Computed values

DFT-LDA predicts that tetragonal Co$_3$Ni$_3$Cd$_2$C$_2$ [P4mm] (+1% biaxial strain in the (110) plane) has a net spin moment of 0.00 μB/atom.

GGA-PBE gives orthorhombic YFeCu [Imma] (+1% biaxial strain in the (001) plane) a net spin moment of 0.44 μB/atom.

GGA-PBE predicts that CdMnSe2 [R3m] (remark: not the ground state) has a net spin moment of 1.25 μB/atom.

GGA-PBEsol gives monoclinic Sb$_2$RuFeO$_6$ [C2/m] a net spin moment of 0.46 μB/atom.

PW91 predicts that hexagonal Co$_3$NiCu$_3$Zn [P$\bar{6}$m2] (at 8 GPa) has a net spin moment of 0.60 μB/atom.

r²SCAN predicts that rhombohedral Cs$_2$Ni$_3$PbF$_{12}$ [R$\bar{3}$m] has a net spin moment of 0.11 μB/atom.

PBE+D3(BJ) gives trigonal VSnS$_4$ [P3m1] (-1% biaxial strain in the (0001) plane) a net spin moment of 0.17 μB/atom.

GGA-PBE predicts that tetragonal TmMn$_2$B$_2$C [I4/mmm] has a net spin moment of 1.04 μB/atom.

AM05 gives NbZrHfVO8 [I-4] (at p = 1.5 GPa) a net spin moment of 0.17 μB/atom.

vdW-DF-C09 gives monoclinic MnSSe [P2/m] a net spin moment of 0.91 μB/atom.

SCAN predicts that hexagonal RhCu [P$\bar{6}$m2] (+2% biaxial strain in the (0001) plane, other dimensions held) has a net spin moment of 0.25 μB/atom.

r²SCAN predicts that hexagonal SbVSe$_4$ [P$\bar{6}$m2] has a net spin moment of 0.17 μB/atom.

r²SCAN gives Ba2FeNbO6 [Fm-3m] a net spin moment of 0.00 μB/atom.

GGA-PBEsol gives Heusler VCo$_2$Si a net spin moment of 0.67 μB/atom.

GGA-PBE gives MnVAs2 [P-3m1] (on the lattice of MnVSb2) a net spin moment of 1.31 μB/atom.

GGA-PBE predicts that rhombohedral Mn$_2$NiCuSb$_2$ [R3m] (+0.8% uniaxial strain along [0001]) has a net spin moment of 1.46 μB/atom.

rSCAN gives Sr2CdMoS6 [I4/m] a net spin moment of 0.02 μB/atom.

GGA-PBE gives cubic SrEu$_3$O$_4$ [Pm$\bar{3}$m] (on the lattice of BaEu3O4) a net spin moment of 2.62 μB/atom.

r²SCAN gives monoclinic Cs$_4$Rb$_2$Fe$_2$O$_5$ [C2/m] a net spin moment of 0.00 μB/atom.

Experimentally, NaFeO2 (R-3m) has a saturation moment per atom of 1.25 μB (in a saturating field, pulsed-field magnetization to 25 T). GGA-PBEsol predicts that gamma-NaFeO$_2$ (started as P41212) (remark: not the ground state) has a net spin moment of 1.25 μB/atom.

RPBE predicts that rhombohedral Ti$_4$FeIr$_2$Ni [R$\bar{3}$m] has a net spin moment of 0.05 μB/atom.

r²SCAN predicts that orthorhombic BaYCo$_4$O$_7$ [Cmc2$_1$] has a net spin moment of 0.07 μB/atom.

GGA-PBEsol predicts that WVS4 [P-6m2] (on the lattice of WMoS4) has a net spin moment of 0.12 μB/atom.

GGA-PBEsol predicts that monoclinic CdCrSi [C2] (on the lattice of PbCrSi) (remark: doubtful) has a net spin moment of 0.23 μB/atom.

In the lab, unstrained MnGe (cubic B20 (FeSi type), P213) shows a saturation moment per atom of 1 μB (ceramic, high-field magnetisation). GGA-PBEsol predicts that cubic MnGe [P2$_1$3] (+0.75% biaxial strain in the (001) plane) has a net spin moment of 0.95 μB/atom.

PBE+D3(BJ) predicts that trigonal Mo$_2$V$_2$S$_7$Te [P3m1] has a net spin moment of 0.12 μB/atom.

optB88-vdW predicts that monoclinic CrVS$_4$ [P2/m] (-4.5% biaxial strain in the (001) plane) has a net spin moment of 0.00 μB/atom.

r²SCAN predicts that rhombohedral Re$_6$Pb$_2$MnO$_{18}$ [R$\bar{3}$m] has a net spin moment of 0.31 μB/atom.

GGA-PBEsol gives orthorhombic Fe$_3$MnPt$_3$Ni$_5$ [Pmmm] a net spin moment of 1.39 μB/atom.

GGA-PBE gives Ba2TiVS6 [P-3m1] (-1% biaxial strain in the (0001) plane) a net spin moment of 0.03 μB/atom.

GGA-PBE predicts that trigonal TaNb$_2$MoCo$_8$ [P3m1] has a net spin moment of 0.48 μB/atom.

PW91 gives tetragonal Mn$_2$GaAl$_2$Ge [P4mm] a net spin moment of 0.66 μB/atom.